When S (Cmme) is calculated with HSE06+D3, the volume is 26.0 Å3/atom. Experimentally, S (Fddd) has a volume of 25.78 Å³/atom (diffraction).
When SnTiS$_2$Se$_2$ (P3m1, No. 156) is calculated with optB88-vdW (remark: doubtful: it includes the strain energy of another functional's geometry), the formation enthalpy is -0.85 eV per atom.
We ran r2SCAN meta-GGA on Cs$_2$Zn$_2$SnTe$_4$ (C2/m, No. 12) (remark: doubtful) and found that its total (electronic + ionic) dielectric constant is 23.5.
We ran HISS+SOC on BaCu$_2$Se$_2$ (P$\bar{3}$m1, No. 164) (at the lattice parameters of SrCu$_2$Se$_2$) and found that its calculated energy gap is 2.15 eV. As measured, unstrained BaCu2Se2 (Pnma) has a band gap of 1.63 eV (diffuse reflectance).
We ran HSE06+D3 on PdSe$_2$Br$_6$ (P$\bar{1}$, No. 2) (under 4 GPa) and found that its lowest Γ-point phonon frequency excluding acoustic modes (imaginary reported as negative) is 48.35 cm^-1.
We ran optB88-vdW on LaTiC (Pmmn, No. 59) (at the lattice parameters of LaScC) and found that its D(E) averaged from about 0.2 eV below to about 0.2 eV above E$_F$ is 1.092 states/eV per atom.
We ran PET-OMat-S (machine-learned potential) on ordered Ga$_{0.75}$Al$_{0.25}$P$_{0.25}$Sb$_{0.75}$ (Amm2, No. 38) and found that its lowest Γ-point phonon frequency excluding acoustic modes (imaginary reported as negative) is 36.45 cm^-1.
We ran B3LYP on magnesium antimonide (Mg$_3$Sb$_2$) (P$\bar{3}$m1, No. 164) and found that its calculated energy gap is 0.97 eV. In the lab, it shows a band gap of 0.82 eV (hexagonal).
We ran r2SCAN meta-GGA on Rb$_2$CdSnBr$_6$ (R3, No. 146) and found that its volume is 35.3 Å3/atom.
When RbTlTe (R3m, No. 160) is calculated with PBEsol on HSE06 bands with spin–orbit coupling, the electron mobility (directional average, 300 K) is 40.35 cm²/Vs, the in-plane (basal) electron mobility at 300 K is 40.01 cm²/Vs, the c-axis electron mobility at 300 K is 41.03 cm²/Vs, the hole mobility at 300 K averaged over x, y and z is 19.45 cm²/Vs, the basal-plane μ$_p$ at 300 K is 17.69 cm²/Vs and the hole mobility along the c axis at 300 K is 22.97 cm²/Vs.
When KIF$_2$ (P6$_3$/mmc, No. 194) is calculated with PBEsol+D3(BJ), the lowest Γ-point phonon frequency excluding acoustic modes (imaginary reported as negative) is -30.51 cm^-1.
We ran PET-OMAD-S (machine-learned potential) on W$_3$Ta (Pm$\bar{3}$n, No. 223) and found that its volume is 16.4 Å3/atom.